{"formula": "YPd2Cd", "sg": "P63/mmc", "case": "at 9 GPa", "xc": "HSE06 hybrid DFT", "frequency of the lowest Γ-point optical mode (negative values denote imaginary frequencies) [1/cm]": 58.37}
{"formula": "K4Pt2S3Se", "sg": "No. 5", "xc": "DFT (PBEsol)", "S-wave velocity of the polycrystalline material [km/s]": 1.957, "Debye temperature from elastic constants [K]": 224.0}
{"formula": "Cu2MgO4Si", "sg": "No. 12", "xc": "DFT (PBEsol)", "frequency of the lowest Γ-point optical mode (negative values denote imaginary frequencies) [1/cm]": 115.5, "orientationally averaged electronic relative permittivity εr,∞": 5.728, "directionally averaged long-wavelength refractive index": 2.393}
{"formula": "CaNTl", "sg": "No. 129", "xc": "PET-OMAD-S (machine-learned potential)", "C44 [GPa]": 45.63, "Hill-averaged Poisson ratio": 0.235, "longitudinal sound velocity vl (polycrystalline) [km/s]": 4.061, "S-wave velocity of the polycrystalline material [km/s]": 2.391, "Debye temperature from elastic constants [K]": 296.3}
{"formula": "Au3Ca2", "sg": "No. 164", "xc": "MS1", "volume per atom [Å3/atom]": 25.2}
{"formula": "AlIn2N6Sc3", "sg": "No. 164", "xc": "PET-OMAD-S (machine-learned potential)", "frequency of the lowest Γ-point optical mode (negative values denote imaginary frequencies) [1/cm]": 73.22, "κl,avg (300 K) [W/(m K)]": 8.036, "in-plane (⊥ c) lattice thermal conductivity at room temperature [W/(m K)]": 8.982, "lattice thermal conductivity in the c direction at room temperature [W/(m K)]": 6.145, "direction-averaged lattice contribution to the thermal conductivity at room temperature with every element isotopically pure [W/(m K)]": 8.041}
{"formula": "C3NTi3W", "sg": "No. 160", "xc": "DFT (PBEsol)", "volume per atom [Å3/atom]": 9.8}
{"formula": "FeMn3Ni2", "sg": "No. 123", "xc": "r2SCAN meta-GGA", "volume per atom [Å3/atom]": 12.2}
{"formula": "Ti2NbCuAl4", "sg": "Pmmm", "xc": "TM", "remark": "doubtful: it includes the strain energy of another functional's geometry", "formation energy [eV per atom]": -0.38}
{"formula": "Pb4Se5Sn", "sg": "No. 166", "xc": "DFT (PBEsol)", "volume per atom [Å3/atom]": 28.0}
{"formula": "TiSi3C4", "sg": "P3m1", "case": "+2.4% uniaxial strain along [1-100]", "xc": "GAM", "calculated Eg^dir [eV]": 1.499}
{"formula": "Lu2O7ScTa", "sg": "No. 63", "xc": "SevenNet-l3i5 (machine-learned potential)", "isotropic shear modulus μ (Hill approximation) [GPa]": 83.56, "modulus of elasticity (Hill average) [GPa]": 215.5, "maximum zone-centre vibrational frequency of the computational cell [1/cm]": 892.8, "Hill-averaged Poisson ratio": 0.290, "longitudinal sound velocity vl (polycrystalline) [km/s]": 5.823, "S-wave velocity of the polycrystalline material [km/s]": 3.169}
{"formula": "BiCsF6K2", "sg": "No. 146", "xc": "r²SCAN+D3(BJ)-ATM", "formation energy [eV per atom]": -2.86}
{"formula": "MgCd2Zn2S5", "sg": "Imm2", "xc": "WC", "formation energy [eV per atom]": -0.84}
{"formula": "CuIn3Lu", "sg": "No. 107", "xc": "DFT (PBEsol)", "ρλ perpendicular to the c-axis [10⁻¹⁶ Ω m²]": 19.25, "product of resistivity and electron mean free path along the c direction [10⁻¹⁶ Ω m²]": 40.83, "Hill-averaged Poisson ratio": 0.305, "longitudinal sound velocity vl (polycrystalline) [km/s]": 3.585, "S-wave velocity of the polycrystalline material [km/s]": 1.898, "Debye temperature from elastic constants [K]": 226.3}
{"formula": "LiO", "sg": "No. 189", "case": "at 9 GPa", "xc": "AM05", "calculated VBM–CBM gap [eV]": 1.80, "lab value": "LiO (P63/mmc) at ambient pressure: optical gap 3.0 eV (powder, 295 K, UV/Vis diffuse reflectance)"}
{"formula": "ZrGe", "sg": "P63/mmc", "xc": "DFT (PBEsol)", "ρλ perpendicular to the c-axis [10⁻¹⁶ Ω m²]": 26.96, "product of resistivity and electron mean free path along the c direction [10⁻¹⁶ Ω m²]": 20.61, "relative energy E_rel (reference: Fm-3m structure) [meV atom⁻¹]": 195.9}
{"formula": "CTa2Zr", "sg": "No. 65", "case": "-1% biaxial strain in the (001) plane", "xc": "DFT-LDA", "electronic density of states near the Fermi level (within about 0.2 eV) [states/eV per atom]": 0.523, "mean carrier speed at the Fermi energy [10⁵ m/s]": 3.657}
{"formula": "ZrMn2O6", "sg": "P-31m", "xc": "r2SCAN meta-GGA", "remark": "not the ground state", "max. atomic spin moment ms [μ_B]": 2.609}
{"formula": "Pd2Cu2Zn", "sg": "I4/mmm", "xc": "r2SCAN meta-GGA", "volume per atom [Å3/atom]": 13.1}
{"formula": "AsIn2P", "sg": "No. 122", "xc": "HSE06 hybrid DFT", "calculated Eg^dir [eV]": 0.865}
{"formula": "Mn2FeSi", "sg": "Pmmm", "xc": "PBEsol+SOC", "remark": "doubtful", "net magnetic moment μ [Bohr magnetons per atom]": 0.51}
{"formula": "CdSTe5Zn5", "sg": "No. 8", "xc": "DFT (PBEsol)", "effective mass of electrons [m0]": 0.11}
{"formula": "Ba2F8Si", "sg": "No. 12", "xc": "SCAN+rVV10", "effective mass of electrons [m0]": 0.58}